{"compound": "BiGaO₃", "space_group": "R3c", "method": "GGA-PBEsol", "Hill-averaged shear modulus G_H [GPa]": 48.89, "Young's modulus E in the Hill approximation [GPa]": 129.6, "C11 [GPa]": 245.4, "C12 [GPa]": 132.7, "C13 [GPa]": 54.51}
{"compound": "HgAl4As4Se", "space_group": "R3m", "method": "PET-OMat-S (machine-learned potential)", "Hill-averaged shear modulus G_H [GPa]": 33.92, "Young's modulus E in the Hill approximation [GPa]": 85.97, "C11 [GPa]": 110.6, "C12 [GPa]": 37.55, "C13 [GPa]": 32.09, "C33 [GPa]": 130.2}
{"compound": "zinc blende carborundum", "method": "r²SCAN", "Hill-averaged shear modulus G_H [GPa]": 204.6, "Young's modulus E in the Hill approximation [GPa]": 471.9, "relative total energy (P63mc phase taken as zero) [meV per atom]": -0.04, "Poisson's ratio (Hill)": 0.154, "Vickers hardness (empirical model) [GPa]": 30.89, "experiment": "shear modulus 192 GPa (zinc blende (3C, beta), quoted earlier experiment), Young's modulus 470 GPa (sphalerite), Poisson's ratio 0.17 (3C, 298 K, isotropic aggregate average from single-crystal elastic constants), Vickers hardness 34 GPa"}
{"compound": "Hf₂CO", "space_group": "P4/nmm", "method": "GGA-PBEsol", "remark": "doubtful: two programs disagree under PBEsol", "Hill-averaged shear modulus G_H [GPa]": 93.65, "Poisson's ratio (Hill)": 0.319, "longitudinal sound velocity v_l (polycrystalline) [km/s]": 5.119, "shear sound speed (polycrystalline) [km/s]": 2.642, "elastic Debye temperature θ_D [K]": 385.6}
{"compound": "Sr₂ThLi₂Te₅", "space_group": "C2/m", "method": "SevenNet-l3i5 (machine-learned potential)", "Hill-averaged shear modulus G_H [GPa]": 12.79, "Young's modulus E in the Hill approximation [GPa]": 33.46, "Poisson's ratio (Hill)": 0.308, "longitudinal sound velocity v_l (polycrystalline) [km/s]": 2.925, "shear sound speed (polycrystalline) [km/s]": 1.540, "elastic Debye temperature θ_D [K]": 160.5}
{"compound": "Sr₂CaInN₃", "space_group": "P4/mmm", "method": "SevenNet-l3i5 (machine-learned potential)", "Hill-averaged shear modulus G_H [GPa]": 25.22, "Young's modulus E in the Hill approximation [GPa]": 65.77, "C11 [GPa]": 98.70, "C12 [GPa]": 28.32, "C13 [GPa]": 48.00, "C33 [GPa]": 61.95}
{"compound": "SnBiTe₃", "space_group": "R-3", "method": "PET-OMat-S+D3(BJ) (machine-learned potential)", "Hill-averaged shear modulus G_H [GPa]": 14.91, "Young's modulus E in the Hill approximation [GPa]": 36.96, "C11 [GPa]": 61.35, "C12 [GPa]": 16.70, "C13 [GPa]": 11.12, "C33 [GPa]": 28.56}
{"compound": "NaRhTe₂", "space_group": "R3m", "method": "GGA-PBEsol", "Hill-averaged shear modulus G_H [GPa]": 16.52, "Young's modulus E in the Hill approximation [GPa]": 44.24, "C11 [GPa]": 99.13, "C12 [GPa]": 35.89, "C13 [GPa]": 28.90, "C33 [GPa]": 51.05}
{"compound": "Sc₃AlO", "space_group": "Pmmm", "method": "MACE-MPA-0 (machine-learned potential)", "Hill-averaged shear modulus G_H [GPa]": 45.27, "Young's modulus E in the Hill approximation [GPa]": 115.9, "Poisson's ratio (Hill)": 0.281, "longitudinal sound velocity v_l (polycrystalline) [km/s]": 6.581, "shear sound speed (polycrystalline) [km/s]": 3.634, "elastic Debye temperature θ_D [K]": 466.7}
{"compound": "Cd₇Sn₃", "space_group": "C2/m", "method": "PET-OMat-S (machine-learned potential)", "Hill-averaged shear modulus G_H [GPa]": 5.78, "Young's modulus E in the Hill approximation [GPa]": 16.61, "Poisson's ratio (Hill)": 0.436, "longitudinal sound velocity v_l (polycrystalline) [km/s]": 2.582, "shear sound speed (polycrystalline) [km/s]": 0.868, "elastic Debye temperature θ_D [K]": 100.9}
{"compound": "TiNbRh₂Pt₂Zn₂", "space_group": "C222", "method": "SevenNet-l3i5 (machine-learned potential)", "Hill-averaged shear modulus G_H [GPa]": 53.52, "Young's modulus E in the Hill approximation [GPa]": 147.4, "Poisson's ratio (Hill)": 0.378, "longitudinal sound velocity v_l (polycrystalline) [km/s]": 4.774, "shear sound speed (polycrystalline) [km/s]": 2.118, "elastic Debye temperature θ_D [K]": 288.0}
{"compound": "GaAl2NP2", "space_group": "Imm2", "method": "PET-OMAD-S+D3(BJ) (machine-learned potential)", "Hill-averaged shear modulus G_H [GPa]": 55.19, "Young's modulus E in the Hill approximation [GPa]": 141.4, "Poisson's ratio (Hill)": 0.281, "Vickers hardness (empirical model) [GPa]": 8.333, "longitudinal sound velocity v_l (polycrystalline) [km/s]": 7.307, "shear sound speed (polycrystalline) [km/s]": 4.033}